mBEEF gives MoZr₂TiN₄ (No. 25) (remark: doubtful: it includes the strain energy of another functional's geometry) a ΔE_f of -1.39 eV/atom.
DFT-r2SCAN predicts that Au2Ge2BiSb (Pm) (+1% uniaxial strain along [001]) has a unit cell dimension a of 5.001 Å, a theoretical density of 10.57 g cm⁻³, an average nearest-neighbor distance ⟨d_NN⟩ of 2.697 Å, a minimum first-shell distance around Ge of 2.605 Å and a longest Ge–neighbour distance in the first coordination sphere of 2.656 Å.
PET-OMAD-S (machine-learned potential) gives MgHgZnSe₃ (No. 8) an atomic volume of 25.6 Å³/atom.
DFT-PBEsol predicts that TaVTi₄Ga₂ (No. 139) ((001)-plane biaxial strain: +2%) has a density of states N(E) averaged over approximately E_F ± 0.2 eV of 1.259 states/eV per atom, a spin polarization near the Fermi level of -15.91 %, a maximum spin magnetic moment on a single atom of 0.939 μ_B, a strain energy of 3.262 meV/atom and a ⟨σ_∥⟩ (tension positive) of 1.879 GPa.
HSE06+D3(BJ) gives GeAsSe (No. 52) (+0.75% uniaxial deformation along [010]) a computed lowest direct band-gap energy E_dir of 2.478 eV.
DFT-HSE06 gives Na2Ag2TiSe4 (C222) a computed energy gap of 1.84 eV.
vdW-DF-cx predicts that Ti₅Pd (No. 123) (remark: doubtful: it includes the strain energy of another functional's geometry) has a ΔE_f of -0.19 eV/atom.
DFT-HSE06 predicts that NaCN (Pnma) (remark: doubtful: two programs disagree under PBEsol) has a unit cell dimension a of 9.807 Å and a cell parameter along the c axis of 7.583 Å.
DFT-PBEsol gives AgTlTe (No. 62) (+1.6% biaxial (001) strain at constant perpendicular cell length) a computed lowest direct band-gap energy E_dir of 0.657 eV.
HISS predicts that P2Se5 (Fdd2) has a computed lowest direct band-gap energy E_dir of 2.626 eV.
DFT-r2SCAN gives LuScGa₄S₈ (No. 12) a K_0 of 75 GPa.
r2SCAN+D3(BJ) gives GeBiTe₂Se (No. 5) ((001)-plane biaxial strain: -0.5%) a unit cell dimension a of 7.174 Å, a lattice parameter b of 12.32 Å, a cell parameter along the c axis of 7.272 Å, a theoretical density of 6.363 g cm⁻³, an average nearest-neighbor distance ⟨d_NN⟩ of 2.581 Å and a minimum first-shell distance around Ge of 2.377 Å.
SG4 predicts that TaNbAu (No. 129) has a density of states N(E) averaged over approximately E_F ± 0.2 eV of 0.704 states/eV per atom.
DFT-PBEsol predicts that Cu3Au-type ZrIr₃ (at the lattice parameters of ZrPt₃) has an average nearest-neighbor distance ⟨d_NN⟩ of 2.823 Å and a ⟨d⟩ from the Ir site to its 12 NNs of 2.823 Å.
DFT-HSE06 gives Fr2MoOI5 (I4mm) (-3% uniaxial strain along [110]) (remark: not the ground state) an atomic volume of 45.1 Å³/atom.
DFT-HSE06 predicts that WC-type ZrSe (P-6m2) has an atomic volume of 19.7 Å³/atom.
DFT-HSE06 predicts that zinc blende beryllium oxide ((001)-plane biaxial strain: -1.5%) has a computed lowest direct band-gap energy E_dir of 9.634 eV. In experiments on unstrained BeO (wurtzite, P63mc), the band gap is 10.6 eV.
DFT-PBEsol gives ZnCo₂In (No. 123) a K_0 of 168 GPa.
DFT-PBEsol predicts that FeNi₃Al₄ (No. 123) ((100)-plane biaxial strain: +1.2%) (remark: without LO-TO splitting) has an ω_max(Γ) of 358 cm-1.
DFT-r2SCAN predicts that Sn2CSi (R3m) (remark: without LO-TO splitting) has an ω_max(Γ) of 781 cm-1.
evGW0@PBEsol gives Rb₃SbTe₃ (No. 160) (at the lattice parameters of Cs₃SbTe₃) a computed lowest direct band-gap energy E_dir of 2.404 eV.
DFT-HSE06 gives W₃Rh₅ (No. 38) (under an applied pressure of 3 GPa) a computed energy gap of 0.00 eV.
DFT-HSE06 predicts that KHI₂ (No. 140) has a Debye temperature from elastic wave velocities of 119.5 K.
PET-MAD-S 1.6 (machine-learned potential) predicts that Ta₂V₂CN (No. 164) has a K_0 of 217 GPa.